DFT results

| Crystal | Space group | Case | experimental value | Functional | Remark | Result |
|---|---|---|---|---|---|---|
| anti-CdI2-type ditantalum carbide | - | - | volume 13.77 Å³/atom (293 K, diffraction) | rVV10 | - | atomic volume 14.2 Å3/atom |
| NbMoS4 | R3m, #160 | periodic 1/1 multilayer | - | r2SCAN+D3(BJ) | - | density of states N(E) averaged over approximately EF ± 0.4 eV 0.367 states/eV per atom |
| LaYMgAl | P4mm, #99 | - | - | r2SCAN meta-GGA | - | atomic volume 27.5 Å3/atom |
| InGaSe2 | - | 2D slab, bilayer, one layer rotated by 180°, Se at the hollow site | - | r2SCAN+D3(BJ) | - | lattice parameter a 3.879 Å; mean nearest-neighbour (NN) spacing 2.556 Å; geometric thickness (center to center of the outermost atoms) 13.38 Å; centre-to-centre interlayer spacing 8.306 Å |
| NbMoNi6 | P-6m2, #187 | periodic 1/1 multilayer | - | r2SCAN meta-GGA | - | atomic volume 11.8 Å3/atom |
| Lu | P63/mmc | - | a = 3.5, c = 5.5 Å (hcp), density 9.84 g/cm³ (hcp) | r2SCAN meta-GGA | - | lattice parameter a 3.512 Å; cell length c 5.459 Å; crystal density 9.963 g cm⁻³; mean nearest-neighbour (NN) spacing 3.400 Å; average distance d_avg from Lu to the 12 nearest atoms 3.456 Å |
| Sc2AsS | R-3m | - | - | optB88-vdW | doubtful: it includes the strain energy of another functional's geometry | formation energy -1.80 eV per atom |
| Pd2CuNiIn4Bi2 | P3m1, #156 | periodic 2/2 multilayer | - | HSE06 hybrid DFT | - | theoretical E_gap 0.00 eV |
| W2BC2 | Imm2, #44 | - | - | r2SCAN meta-GGA | - | density of states N(E) averaged over approximately EF ± 0.4 eV 0.405 states/eV per atom |
| hafnium germanate | I41/amd, #141 | - | - | r2SCAN meta-GGA | - | formation energy -2.88 eV per atom |
| Li3AgH4Se4 | P2, #3 | - | - | HSE06 hybrid DFT | - | theoretical E_gap 3.27 eV |
| In2BPBi2 | I-4m2, #119 | - | - | DFT (PBEsol) | - | density of states N(E) averaged over approximately EF ± 0.4 eV 0.255 states/eV per atom |
| ZrHfCrSe | Pmma, #51 | periodic 2/2 multilayer | - | DFT (PBEsol) | - | magnetization M 0.51 Bohr magnetons per atom |
| MoPd3 | I4/mmm, #139 | - | - | PET-OMat-S (machine-learned potential) | - | elastic stiffness constant C44 116.9 GPa; highest zone-center phonon frequency of the computed cell 206.8 cm⁻¹; Poisson's ratio νH in the Hill approximation 0.320; longitudinal acoustic velocity (polycrystalline average) 5.296 km/s; vt (polycrystal) 2.725 km/s; elastic-constant Debye temperature TD 367.8 K |
| RuSiTe4 | Pca21, #29 | periodic 2/2 multilayer | - | DFT (PBEsol) | - | density of states N(E) averaged over approximately EF ± 0.4 eV 0.415 states/eV per atom |
| AlGaTe2 | P4/mmm, #123 | periodic 1/1 multilayer | - | r2SCAN meta-GGA | - | crystal density 5.831 g cm⁻³; mean nearest-neighbour (NN) spacing 2.922 Å; lattice parameter a 4.132 Å; cell length c 5.870 Å; average distance d_avg from Ga to the 6 nearest atoms 2.926 Å; average distance d_avg from Al to the 6 nearest atoms 2.926 Å |